Computed values

Q: What does r²SCAN give for a 2D sheet of In5AlTe6 (remark: doubtful)?
A: The ionization potential is 5.6 eV.

Task: estimate the GGA-PBE result for MgNiO2(11-20) (R-3m) (7.5 Å thick film).
Answer: max. atomic spin moment m_s 1.532 Bohr magnetons

In experiments on Sb2S3 (Pnma), the formation enthalpy is -35.7 kcal/mol (291 K).
Task: estimate the GGA-PBE result for diantimony trisulfide (Pnma) (remark: doubtful: it includes the strain energy of another functional's geometry).
Answer: formation enthalpy -0.2 eV/atom

Q: What does GGA-PBE give for VW2Si4Ge2 (Cm)?
A: The formation enthalpy is -0.2 eV/atom.

Q: What does PET-OMat-S (machine-learned potential) give for SnSiGe2 (R3m)?
A: The cell volume per atom is 26 Å3/atom.

Task: estimate the GGA-PBEsol result for RuCoSi2(110) (P4/mmm) (8.1 Å thick film).
Answer: work function 4.8 eV

Q: What does r²SCAN give for SrMgO4 (P2_1/c)?
A: The harmonic mean of the directional hole effective masses is 2.492 m_e.

Task: estimate the GGA-PBEsol result for RuIrGaAl(110) (P4mm) (6.3 Å thick film).
Answer: surface energy per unit area 2.2 J m-2

When GaS (P63/mmc) is measured, the ionisation energy is 6.5 eV (ultraviolet photoemission in ultrahigh vacuum).
Q: What does vdW-DF2 give for a sheet of beta-GaS (P63/mmc) (2 layers)?
A: The ionization potential is 6.2 eV.

Experimentally, MnP (Pnma) has a band gap of 0 eV (a metal, no gap).
Task: estimate the rVV10 result for B31 manganese monophosphide.
Answer: calculated band gap 0.0 eV

Task: estimate the HSE06@PBE result for SrPbF4(11-20) (R-3m) (8.3 Å thick film).
Answer: calculated minimum vertical band gap 6.159 eV

Task: estimate the LAK result for the point defect Cl_O (3-fold site) in LaTi2BiO6 (R32) (1-in-18 replacement).
Answer: density of electronic states g(E) within roughly 0.4 eV on either side of the Fermi level 0.443 states/eV per atom